DFT results

| Formula | Symmetry | System | Functional | Result | experimental value |
|---|---|---|---|---|---|
| RbScS$_2$ | R-3m | - | r²SCAN | computed band gap 2.13 eV | - |
| BaTiWO6 | P312 | - | HSE | magnetic moment 0.00 μB/atom | - |
| Li$_2$CaBi$_2$ | I4/mmm | wavelength: 633, thickness: 10 | r2SCAN, for the best-conducting or the mean polarisation | energy of the lowest plasmon for the best-conducting or the mean polarisation 2.01 eV | - |
| Li2O | Fm-3m | - | r²SCAN | volume 8.0 Å³/atom | volume = 8.23 Å³/atom (diffraction) |
| Li$_2$AgBiSe$_3$ | R3m | - | r2SCAN+rVV10 | magnetic moment 0.00 μB/atom | - |
| LiHoCu2Cl6 | Pmn21 | - | r²SCAN | formation energy -1.67 eV/atom | - |
| K3BaSbTe | Pmma | - | r2SCAN+rVV10 | density 3.72 g/cm³; energy above competing phases 14 meV/atom; cohesive energy 2.82 eV/atom | - |
| Cs$_2$O | Pbcn | - | r2SCAN+rVV10 | magnetic moment 0.00 μB/atom | - |
| Tl$_4$I$_3$Br | Im-3m | - | r2SCAN+rVV10 | formation energy -0.76 eV/atom | - |
| GdCo$_3$B$_2$ | P6/mmm | - | a learned potential, Reuss's bound at 300 K, on a structure that the potential relaxed and DFT didn't | Reuss bulk modulus at 300 K by a learned potential 190.5 GPa | - |
| ZrSnTe | P4/nmm | - | r²SCAN | density 7.61 g/cm³; energy above competing phases -31 meV/atom; cohesive energy 4.52 eV/atom; states at Fermi level 0.22 per eV per atom | density = 7.826 g/cm³ (tetragonal, calculated from X-ray cell) |
| alpha-NaFeO2-type SrHfN$_2$ | R-3m | - | r²SCAN | electronic permittivity 8.62 | - |
| K$_2$SrCu | P-3m1 | - | r²SCAN | density 1.89 g/cm³; energy above competing phases 24 meV/atom; cohesive energy 1.86 eV/atom; states at Fermi level 0.63 per eV per atom | - |
| Bi$_2$WSiO$_8$ | I-4 | - | HSE | computed band gap 3.34 eV | - |
| C15 CaAl$_2$ | - | - | r²SCAN | magnetic moment 0.00 μB/atom | - |
| LiSbS2 | Fdd2 | - | r2SCAN+rVV10 | electron effective mass 0.34 m_e | - |
| NaBaFeH$_7$ | C222$_1$ | - | r²SCAN | electronic permittivity 3.46; lowest optical vibration at Γ 52 cm⁻¹; highest vibration at Γ, with the longitudinal shift 1991 cm⁻¹; mean frequency of the polar vibrations 118 cm⁻¹ | - |
| Zr$_6$RuTe$_2$ | P-62m | - | r²SCAN | volume 21.7 Å³/atom | - |
| LaIr$_3$Si$_2$ | P6/mmm | - | r²SCAN | formation energy -1.01 eV/atom | - |
| ZrPtSn | F-43m | - | r2SCAN+rVV10 | lowest optical vibration 168 cm⁻¹; highest vibration at Γ, with the longitudinal shift 210 cm⁻¹ | - |
| CuIn$_3$Ir$_2$S$_8$ | Imm2 | - | HSE | computed band gap 1.40 eV | - |
| Na$_4$BaBi$_2$ | R-3m | - | r2SCAN+rVV10 | computed band gap 0.67 eV | - |
| RbInMo$_2$O$_8$ | R-3 | - | r²SCAN | formation energy -2.12 eV/atom | - |
| Hg$_2$SiTe$_4$ | I-4 | - | HSE06 with spin-orbit coupling | excess of the least direct gap over the band gap by HSE06 with spin-orbit coupling 0.00 eV; narrowing of HSE06's band gap by spin-orbit coupling 0.29 eV | - |
| Bi2O2Se | I4/mmm | - | r2SCAN+D4 | formation energy -1.10 eV/atom | formation enthalpy = -437.7 kJ/mol (298 K, temperature dependence of measured decomposition pressure) |
| Ruddlesden-Popper Ba2PbO4 | I4/mmm | - | HSE | formation energy -2.00 eV/atom | - |
| NbTe$_4$Br | C2/c | - | r2SCAN+D4 | magnetic moment 0.00 μB/atom | - |
| LaIr$_2$Si$_2$N | I4/mmm | - | GGA-PBEsol | ratio of the highest to the lowest resistivity by direction 1.19; phonon-limited resistivity at 300 K along the best direction 28.97 μΩ cm; resistivity at 300 K of a square wire 8 nm wide 45.3 μΩ cm | - |
| NiAs-type RhTe | - | - | r2SCAN, from the optical spectrum | plasma energy of the free electrons 5.71 eV | - |
| Na$_2$O$_2$ | P4/mbm | - | the Bethe-Salpeter equation (on r2SCAN's bands) | binding energy of the lowest singlet exciton by the Bethe-Salpeter equation 2.649 eV; height of the lowest singlet exciton above the lowest triplet 1044.8 meV | - |
| Li$_2$CdTl | Fm-3m | - | r²SCAN | volume 19.0 Å³/atom | - |
| RbY$_2$H$_6$ | I4/mmm | - | r²SCAN | volume 14.4 Å³/atom | - |